Computed values

Compound & Space group & Case & Theory & Remark & Result & lab value \\
\hline
cubic trizirconium tetranitride & - & - & PBEsol & - & a-axis length 6.703 Å & a = 6.74 Å (powder) \\
AuCuPdSn$_2$ & P3m1 & - & r2SCAN & - & density of electronic states g(E) within roughly 0.2 eV on either side of the Fermi level 0.305 states/eV per atom & - \\
L12 NbRu$_3$ & Pm$\bar{3}$m & As$_{\mathrm{Nb}}$ center, 1 in every 8 substituted & PBEsol & doubtful & ΔE$_{sub}$ 1.47 eV & - \\
Ru2PtGa4 & I4/mmm & Cu substituting for Pt, 1 in 4 & r2SCAN & - & density of electronic states g(E) within roughly 0.4 eV on either side of the Fermi level 0.355 states/eV per atom & - \\
FeIr$_2$Zn & P4/mmm & Mn$_{\mathrm{Ir}}$ center, 1 in every 16 substituted & PBEsol & doubtful & total spin moment m$_s$ of the cell 2.772 μB & - \\
AsCr$_3$ & Pm$\bar{3}$n & H$_{\mathrm{i}}^{0}$ center, relative to the pure elements, supercell of 32 atoms & HSE06 & doubtful: it includes the strain energy of another functional's geometry & ΔE$_f$ 0.87 eV & - \\
Te$_4$Zr$_5$ & I4/m & - & PBEsol & - & volume per atom 24.3 Å^3/atom & volume = 24.74 Å³/atom (293 K, diffraction) \\
Br$_4$FeNa$_2$ & Cmmm & Cl$_{\mathrm{Br}}$ center (5-fold site), 25% Cl-doped & M06-SX & doubtful: the run may have ended in a false, metastable or unconverged electronic or spin state & calculated largest eigenvalue gap in the neighborhood of the Fermi level 4.142 eV; calculated energy gap between occupied and unoccupied states 4.142 eV & - \\
wolframite-type MgWO4 & P2/c & (001) surface, 9.9 Å film & PBEsol & - & valence band maximum below the vacuum level 7.19 eV & - \\
Mg$_2$O$_8$P$_2$Sr (10$\bar{1}$1) & P$\bar{3}$ & film thickness 3.9 Å & r2SCAN & - & valence band maximum below the vacuum level 6.82 eV & - \\
LuLi$_2$KSb$_2$ & #164 & - & HSE06 & - & calculated smallest direct gap 1.718 eV & - \\
YPt2B & P3212 & - & LDA & - & calculated energy gap between occupied and unoccupied states 0.000 eV & - \\
Ca$_2$O$_3$Zn (010) & Immm & film thickness 14.0 Å & LDA+U & - & calculated smallest direct gap 3.024 eV & - \\
Al$_2$As$_2$InN & - & (11-20) film, film thickness ~8 Å, plane indexed on the ordered lattice & LDA & - & calculated smallest direct gap 0.894 eV & - \\
I$_4$In$_2$RbTl & P2/m & - & optB88-vdW & doubtful & electron band mass 0.33 m₀ & - \\
LaIrZn & P-6m2 & (11-20) surface, 10.8 Å film & r²SCAN+D3(BJ)-ATM+SOC & - & WF 3.36 eV & - \\
CdSe (cadmium(II) selenide) & Pmmn & As$_{\mathrm{Se}}$ center (site 1 of 2), 1 in every 12 substituted & HSE06 & - & calculated largest eigenvalue gap in the neighborhood of the Fermi level 1.191 eV; calculated energy gap between occupied and unoccupied states 0.000 eV & undoped CdSe (wurtzite, P63mc): band gap = 1.75 eV (298 K) \\
NiAu2Sn4 & C2/m & (001) surface, 5.8 Å film & PBEsol & - & E$_{surf}$ 0.88 J/m^2 & - \\
Bi$_2$Ca$_3$Sb & P$\bar{3}$1m & V$_{\mathrm{Bi}}^{0}$ center, relative to the pure elements, supercell of 36 atoms & HSE06 & doubtful: it includes the strain energy of another functional's geometry & ΔE$_f$ 0.74 eV & - \\
Ni5Cu & P-6m2 & (11-20) surface, 4.9 Å film & PET-OMat-S (machine-learned potential) & - & E$_{surf}$ 2.30 J/m^2 & - \\
CuAlSeTe & I212121 & - & HSE06 & - & calculated VBM–CBM gap 1.91 eV & - \\
Cu$_2$Ga$_2$S$_2$Se$_3$Zn & Cm & - & HSE06 & - & strong optical absorption onset E$_{onset}$ at 10 μm⁻¹ 2.694 eV; 589 nm reflectivity 24.08 %; optical constant n at 589 nm 2.916; 589 nm extinction coefficient 0.172; optical constant n at 193 nm 2.623; 193 nm extinction coefficient 1.479 & - \\
Cu$_4$Pd$_4$Pt & I4/mmm & - & EAM (force field) & - & lowest zone-center optical phonon frequency (negative if imaginary) 102.8 1/cm & - \\
4Hb-tantalum disulphide & P6$_3$/mmc & sheet, 1L nanosheet & rMS-RPBEl & - & density of electronic states g(E) within roughly 0.2 eV on either side of the Fermi level 0.505 states/eV per atom & - \\
BaF$_6$GaNa & P312 & H$_{\mathrm{i}}^{0}$ center, simulation box of 27 atoms & HLE17 & doubtful: differences from other cells or methods may come from unequal k-meshes, smearings or other settings & highest spin magnetic moment among all atomic sites 0.441 μB & - \\
Se$_3$TaTeW & Imm2 & V$_{\mathrm{W}}^{0}$ center, simulation box of 24 atoms & r2SCAN & - & density of electronic states g(E) within roughly 0.4 eV on either side of the Fermi level 0.461 states/eV per atom & - \\
MgCN$_2$ (magnesium carbodiimide) & Pnma & (010) surface, film thickness 6.5 Å & HSE06 & - & nearest-neighbor distance averaged over all atoms 1.437 Å; z$_{max}$ − z$_{min}$ of the slab's atomic positions 5.094 Å; shortest interatomic distance 1.213 Å & - \\
GePtZr & P6$_3$mc & Ga$_{\mathrm{Ge}}$ center, 1 in every 12 substituted & PBEsol & - & density of electronic states g(E) within roughly 0.4 eV on either side of the Fermi level 0.215 states/eV per atom & - \\
Sr2Cu2Zn & C2/m & - & MACE-MPA-0 (machine-learned potential) & - & bulk elastic modulus 28 GPa & - \\
Al$_5$PtTi & P4/mmm & - & vdW-DF-cx & - & density of electronic states g(E) within roughly 0.4 eV on either side of the Fermi level 0.488 states/eV per atom & - \\
CoNiAg14 & Cmmm & - & PBEsol & - & calculated VBM–CBM gap 0.00 eV & - \\
Ti3NbZn8 & P3m1 & - & r²SCAN+rVV10 & - & density of electronic states g(E) within roughly 0.4 eV on either side of the Fermi level 0.527 states/eV per atom; spin polarization near the Fermi level -22.19 %; highest spin magnetic moment among all atomic sites 1.244 μB & - \\